PBEsol run on HgMgSeTe (Pmn21) finished: conduction-band effective mass = 0.07 m0
SCAN+rVV10 run on Cd2HgMgTe4 (Cm) finished: harmonic mean of the directional hole effective masses = 0.156 m0
HSE06 run on rhombohedral indium aluminum antimonide (InAlSb2) (R3m), +2% biaxial strain in the (0001) plane, other dimensions held finished: calculated Eg = 0.74 eV
HSE06 run on cubic Sr-Hg-Sn compound Sr2HgSn (Fm-3m) finished: calculated Eg = 0.50 eV
r2SCAN run on CoBiO3 (Pm-3m) finished: largest on-site spin moment = 0.000 μB, density of electronic states g(E) within roughly 0.2 eV on either side of the Fermi level = 0.169 states/eV per atom [measured: CoBiO3 (tetragonal, P4mm): ordered moment = 3.24 μB (for Co)]
SevenNet-l3i5+D3(BJ) (machine-learned potential) run on tetragonal carbon dioxide (P42/mnm) finished: formation energy = -1.31 eV/atom
PBEsol run on tetragonal Ni2Nb2Si3Ge (P4mm) finished: density of electronic states g(E) within roughly 0.2 eV on either side of the Fermi level = 0.632 states/eV per atom
PBEsol+D3 run on tetragonal gallium(III) sulfide (I41md), +2% uniaxial strain along [001] finished: conduction-band effective mass = 0.28 m0
r2SCAN+rVV10 run on rhombohedral Ge3PbC6 (R3m) finished: ρ_calc = 6.889 g/cm³, average distance from each atom to its closest neighbor = 1.817 Å, unit-cell edge length a = 2.938 Å, cell parameter along the c axis = 48.09 Å, average distance from the Pb site to its first coordination shell = 2.440 Å
WC run on 3R-silver gallium oxide, +2.25% biaxial strain in the (0001) plane finished: harmonic mean of the directional hole effective masses = 0.893 m0, strain energy = 10.79 meV/atom, avg. in-plane stress (+ = tension) = 6.267 GPa
r2SCAN+SOC run on Fr2CuCl5 (P4/mmm) finished: magnetic moment = 0.15 Bohr magnetons per atom
PBEsol run on orthorhombic calcium rhodium selenide (CaRhSe3) (Cmcm), +2% biaxial strain in the (001) plane, other dimensions held finished: density of electronic states g(E) within roughly 0.2 eV on either side of the Fermi level = 0.520 states/eV per atom, strain energy = 7.966 meV/atom, avg. in-plane stress (+ = tension) = 3.078 GPa
r2SCAN+SOC run on cubic Ti-Ni-In compound Ti6NiIn (Pm-3), at 1.5 GPa finished: cell volume per atom = 16.1 Å³/atom
PBEsol run on tetragonal Ta-Cd compound Ta2Cd (I4/mmm) (remark: doubtful: differences from other cells or methods may come from unequal k-meshes, smearings or other settings) finished: elastic stiffness constant C11 = 185.7 GPa, elastic stiffness constant C12 = 195.0 GPa, elastic stiffness constant C13 = 116.7 GPa, elastic stiffness constant C33 = 181.8 GPa, elastic stiffness constant C44 = 92.15 GPa
r2SCAN run on rhombohedral barium nickel oxide (Ba6Ni5O15) (R32), at 9 GPa finished: cell volume per atom = 13.0 Å³/atom
PET-OMat-S+D3(BJ) (machine-learned potential) run on monoclinic C6HF5O (Cc), -2% uniaxial strain along [100] finished: cell volume per atom = 11.9 Å³/atom [measured: unstrained C6HF5O (Cc): volume = 12.02 Å³/atom (292 K, diffraction)]
r2SCAN run on tetragonal neptunium osmium silicide (NpOs2Si2) (I4/mmm) (remark: doubtful) finished: K0 = 174 GPa
HSE06 run on orthorhombic calcium mercury oxide (Ca2HgO3) (Immm) finished: cell volume per atom = 13.9 Å³/atom
r2SCAN run on In6GaAs7 (R3), on the lattice of In6GaP7 finished: calculated Eg (direct) = 0.780 eV
r2SCAN run on tetragonal Nb-W-Au compound NbWAu8 (P4/m) (remark: doubtful: two programs disagree under PBEsol) finished: real refractive index (589 nm) = 3.537, real refractive index (193 nm) = 1.227, Im(ñ) at 193 nm = 2.142
r2SCAN run on B1 yttrium nitride (remark: without LO-TO splitting) finished: top zone-centre optical mode = 204 cm⁻¹
r2SCAN run on Ba3ZrTi2O9 (P-3m1) (remark: doubtful: it includes the strain energy of another functional's geometry) finished: formation energy = -3.51 eV/atom
WC run on tetragonal Eu-Mg-Ag compound EuMg2Ag4 (I4/mmm) finished: reflectance (589 nm) = 72.96 %, real refractive index (589 nm) = 1.285, Im(ñ) at 589 nm = 3.713, real refractive index (193 nm) = 0.907, Im(ñ) at 193 nm = 1.337
LDA run on trigonal lead magnesium chloride (PbMg2Cl6) (P-31m) finished: optical transition energy (median) = 8.422 eV
LDA+SOC run on cubic Co-In compound CoIn (Pm-3m) finished: density of electronic states g(E) within roughly 0.2 eV on either side of the Fermi level = 0.795 states/eV per atom, mean Fermi speed = 2.683 10⁵ m/s, largest on-site spin moment = 0.226 μB
HSE12s run on hexagonal Sc-Au-In compound ScAuIn (P-62m) finished: density of electronic states g(E) within roughly 0.2 eV on either side of the Fermi level = 0.204 states/eV per atom
OFR2 run on 3R-tantalum carbosulfide, +2% biaxial strain in the (0001) plane finished: density of electronic states g(E) within roughly 0.2 eV on either side of the Fermi level = 0.286 states/eV per atom
PBEsol run on cubic AsTe (Fm-3m), +1% uniaxial strain along [001] finished: cell volume per atom = 25.2 Å³/atom
LAK run on rhombohedral InGa2BSb4 (R3m) (remark: doubtful: it includes the strain energy of another functional's geometry) finished: formation energy = 0.05 eV/atom
PBEsol run on monoclinic Co-Ag compound Co6Ag (C2/m) finished: formation energy = 0.19 eV/atom
SOGGA run on orthorhombic Ba-Ir-Cu-Al compound Ba2IrCuAl4 (Amm2) (remark: doubtful: it includes the strain energy of another functional's geometry) finished: formation energy = -0.37 eV/atom
rev-vdW-DF2 run on trigonal In3Ga5Se5S3 (P3m1), +1.5% biaxial strain in the (0001) plane finished: harmonic mean of the directional hole effective masses = 0.156 m0, strain energy = 3.175 meV/atom, avg. in-plane stress (+ = tension) = 1.382 GPa